Computed values

We ran r2SCAN on anhydrous lithium hydroxide (space group Ama2) and found that its volume per atom is 8 A^3/atom. In the lab, LiOH (P4/nmm) shows a volume of 9.08 Å³/atom (diffraction).
We ran PBEsol on Mg2CdO3 (space group P2/m) and found that its volume per atom is 11 A^3/atom.
We ran PBEsol on strontium dioxide (space group Pnma) and found that its volume per atom is 17 A^3/atom. Experiment gives SrO2 (I4/mmm) a volume of 13.76 Å³/atom (diffraction).
We ran LDA on Sc3AlAs4S16 (space group I-4) and found that its volume per atom is 22 A^3/atom.
We ran r2SCAN on KTmS2 (space group R-3m) and found that its volume per atom is 25 A^3/atom. Experimentally, it has a volume of 24.92 Å³/atom (293 K, diffraction).
When Zr8Si (space group I4/mmm) is calculated with MACE-MPA-0 (machine-learned potential) (remark: doubtful: it relaxed to a cell whose proportions differ from the given one's by over 8%), the volume per atom is 22 A^3/atom.
When ordered RuSi0.125Ge0.875 (space group R3) is calculated with PBEsol, the volume per atom is 14 A^3/atom.
When ordered Ba2C2Br0.5Cl0.5 (space group C2) is calculated with vdW-DF-cx, the volume per atom is 26 A^3/atom.